GGA-PBE run on HfBrCl (P4/nmm) finished: density = 7.348 g/cm³, mean distance to the nearest neighbour = 2.756 Å, lattice constant a = 4.568 Å, lattice constant c = 6.363 Å, mean distance from the Hf site to its 8 nearest neighbours = 2.787 Å
PBE+D3(BJ) run on TaSnS₃Se (P3m1) finished: density = 6.123 g/cm³, mean distance to the nearest neighbour = 2.545 Å, lattice constant a = 3.540 Å, lattice constant c = 11.86 Å, mean distance from the Ta site to its 6 nearest neighbours = 2.508 Å
GGA-PBEsol run on β-HgS (F-43m) finished: density = 7.586 g/cm³, mean distance to the nearest neighbour = 2.548 Å, lattice constant a = 5.884 Å, mean distance from the Hg site to its 4 nearest neighbours = 2.548 Å [observed: density 7.73 g/cm³ (cubic, black, 293 K), a = 5.85 Å (zincblende, 300 K)]
GGA-PBE run on HfWN₂ (Pmm2) finished: density = 14.68 g/cm³, mean distance to the nearest neighbour = 2.217 Å
GGA-PBEsol run on PbGe9 (Imm2) finished: density = 5.840 g/cm³, mean distance to the nearest neighbour = 2.486 Å, lattice constant a = 4.094 Å, lattice constant b = 20.54 Å, lattice constant c = 5.822 Å, mean distance from the Pb site to its 4 nearest neighbours = 2.679 Å
GGA-PBE run on Pb₂HfZrO₆ (P4/mmm) finished: density = 8.933 g/cm³, mean distance to the nearest neighbour = 2.252 Å, lattice constant a = 5.898 Å, lattice constant c = 4.169 Å, mean distance from the Pb site to its 12 nearest neighbours = 2.949 Å
GGA-PBE run on cubic Mn3Ga (Fm-3m), +0.5% biaxial strain in the (001) plane (remark: not the ground state) finished: density = 8.176 g/cm³, mean distance to the nearest neighbour = 2.492 Å, shortest distance from Mn to its first shell of neighbours = 2.492 Å, longest distance from Mn to its first shell of neighbours = 2.492 Å, strain normal to the (001) plane = -0.863 % [observed: unstrained Mn3Ga (tetragonal, I4/mmm): density 7184 kg/m³ (300 K, from X-ray cell)]
PBE+D3(BJ) run on In₂SeS (P3̄m1) (remark: doubtful) finished: density = 5.071 g/cm³, lattice constant c = 16.45 Å
GGA-PBE run on HfZrMn₂Si₂ (P6̄2m) finished: density = 7.854 g/cm³, mean distance to the nearest neighbour = 2.545 Å, lattice constant a = 6.511 Å, lattice constant c = 7.528 Å, mean distance from the Mn site to its 4 nearest neighbours = 2.488 Å
PBE+D3(BJ) run on MgCaCl₂Br₂ (Cm) finished: density = 3.024 g/cm³, mean distance to the nearest neighbour = 2.612 Å, lattice constant a = 12.38 Å, lattice constant b = 3.918 Å, lattice constant c = 6.848 Å, β of the conventional cell = 102.7 °
GGA-PBEsol run on GaAlNP (P3m1) finished: density = 3.811 g/cm³, mean distance to the nearest neighbour = 2.035 Å, lattice constant a = 3.500 Å, lattice constant c = 5.818 Å, mean distance from the P site to its 4 nearest neighbours = 2.285 Å
GGA-PBE run on diamond-structure Si, at 10 GPa finished: density = 2.493 g/cm³, mean distance to the nearest neighbour = 2.299 Å, shortest distance from Si to another atom = 2.299 Å [observed: Si (Fd-3m) at ambient pressure: density 2.33 g/cm³ (bulk)]
GGA-PBEsol run on Ga3Sb2As (Imm2) finished: density = 5.502 g/cm³, mean distance to the nearest neighbour = 2.522 Å, lattice constant a = 4.226 Å, lattice constant b = 12.66 Å, lattice constant c = 5.954 Å, mean distance from the Sb site to its 4 nearest neighbours = 2.637 Å
GGA-PBEsol run on Fe₃NiO (Pm3̄m) finished: density = 7.712 g/cm³, mean distance to the nearest neighbour = 2.023 Å, lattice constant a = 3.736 Å, mean distance from the O site to its 6 nearest neighbours = 1.868 Å
GGA-PBEsol run on cubic EuTiO₃ finished: density = 7.052 g/cm³, mean distance to the nearest neighbour = 2.100 Å, lattice constant a = 3.879 Å, mean distance from the Eu site to its 12 nearest neighbours = 2.743 Å [observed: density 6.952 g/cm³ (perovskite type, X-ray cell volume), a = 3.897 Å (perovskite type)]
GGA-PBEsol run on CrNiSTe (P3m1) finished: density = 7.005 g/cm³, mean distance to the nearest neighbour = 2.454 Å, lattice constant a = 3.571 Å, lattice constant c = 5.804 Å, mean distance from the Ni site to its 7 nearest neighbours = 2.510 Å
r²SCAN run on Cd4S3Te (R-3m) finished: density = 6.319 g/cm³, mean distance to the nearest neighbour = 2.775 Å, lattice constant a = 3.954 Å, lattice constant c = 39.22 Å, mean distance from the Cd site to its 6 nearest neighbours = 2.811 Å
GGA-PBEsol run on ScGaSb₂ (P3m1) finished: density = 4.671 g/cm³, mean distance to the nearest neighbour = 2.701 Å, lattice constant a = 4.396 Å, lattice constant c = 7.608 Å, mean distance from the Sc site to its 4 nearest neighbours = 2.817 Å
GGA-PBE run on WGa2B2 (Imm2) finished: density = 8.908 g/cm³, mean distance to the nearest neighbour = 2.048 Å, lattice constant a = 3.239 Å, lattice constant b = 7.111 Å, lattice constant c = 5.583 Å, mean distance from the W site to its 10 nearest neighbours = 2.533 Å
r²SCAN run on ZrVTi₂Si₄ (Pmm2) finished: density = 4.720 g/cm³, mean distance to the nearest neighbour = 2.558 Å, lattice constant a = 3.586 Å, lattice constant b = 7.399 Å, lattice constant c = 4.644 Å, mean distance from the V site to its 10 nearest neighbours = 2.706 Å
rev-vdW-DF2 run on Sn₂SSe (Pmn2₁) finished: density = 5.576 g/cm³, mean distance to the nearest neighbour = 2.716 Å, lattice constant a = 4.109 Å, lattice constant b = 11.47 Å, lattice constant c = 4.405 Å, mean distance from the Sn site to its 3 nearest neighbours = 2.746 Å
r²SCAN run on Ca2SnO4 (Pbam) finished: density = 4.752 g/cm³, mean distance to the nearest neighbour = 2.159 Å, lattice constant a = 5.763 Å, lattice constant b = 9.733 Å, lattice constant c = 3.276 Å, mean distance from the Sn site to its 6 nearest neighbours = 2.110 Å [observed: a = 5.754, b = 9.702, c = 3.266 Å (diffraction, on the paper's own axes)]
GGA-PBE run on KRbAu₂ (Fm3̄m), -1.6% biaxial strain in the (001) plane finished: density = 6.317 g/cm³, mean distance to the nearest neighbour = 3.538 Å, shortest distance from K to its first shell of neighbours = 3.538 Å, longest distance from K to its first shell of neighbours = 3.538 Å, strain normal to the (001) plane = 1.158 %
GGA-PBEsol run on K3SbS3 (R3c) finished: density = 2.732 g/cm³, mean distance to the nearest neighbour = 2.731 Å, lattice constant a = 12.50 Å, lattice constant c = 9.035 Å, mean distance from the K site to its 3 nearest neighbours = 3.141 Å
GGA-PBEsol run on LaNi2Sn2 (I4/mmm) finished: density = 8.107 g/cm³, mean distance to the nearest neighbour = 2.675 Å, lattice constant a = 4.428 Å, lattice constant c = 10.31 Å, mean distance from the Sn site to its 5 nearest neighbours = 2.567 Å [observed: a = 4.461, c = 10.19 Å (CeAl2Ga2 type)]
GGA-PBE run on InGaO₂ (Cmmm) finished: density = 4.692 g/cm³, mean distance to the nearest neighbour = 2.018 Å, lattice constant a = 9.723 Å, lattice constant b = 9.947 Å, lattice constant c = 3.170 Å, mean distance from the In site to its 4 nearest neighbours = 2.753 Å
PBE+D3(BJ) run on ScGaSe₂Te (R3m) finished: density = 5.591 g/cm³, mean distance to the nearest neighbour = 2.673 Å, lattice constant a = 3.821 Å, lattice constant c = 28.20 Å, mean distance from the Sc site to its 6 nearest neighbours = 2.795 Å
GGA-PBEsol run on Ba₃O₂Se (I4/mmm) finished: density = 5.351 g/cm³, mean distance to the nearest neighbour = 2.713 Å, lattice constant a = 4.293 Å, lattice constant c = 17.61 Å, mean distance from the Se site to its 6 nearest neighbours = 3.081 Å
GGA-PBEsol run on ScIn3N4 (Cm) finished: density = 6.098 g/cm³, mean distance to the nearest neighbour = 2.126 Å, lattice constant a = 12.80 Å, lattice constant b = 3.532 Å, lattice constant c = 6.100 Å, β of the conventional cell = 118.4 °
PBE+D3(BJ) run on AuBr (P42/ncm) finished: density = 8.419 g/cm³, mean distance to the nearest neighbour = 2.485 Å, lattice constant a = 4.205 Å, lattice constant c = 12.36 Å, mean distance from the Br site to its 2 nearest neighbours = 2.485 Å [observed: a = 4.296, c = 12.146 Å (diffraction); AuBr (tetragonal): density 8.2 g/cm³ (298 K)]
GGA-PBEsol run on TiGeSiN₄ (Cm) finished: density = 5.022 g/cm³, mean distance to the nearest neighbour = 1.865 Å, lattice constant a = 10.01 Å, lattice constant b = 5.711 Å, lattice constant c = 5.783 Å, β of the conventional cell = 125.0 °
GGA-PBEsol run on PbZn₄Se₅ (I4/mmm) finished: density = 6.950 g/cm³, mean distance to the nearest neighbour = 2.593 Å, lattice constant a = 3.915 Å, lattice constant c = 26.92 Å, mean distance from the Zn site to its 6 nearest neighbours = 2.725 Å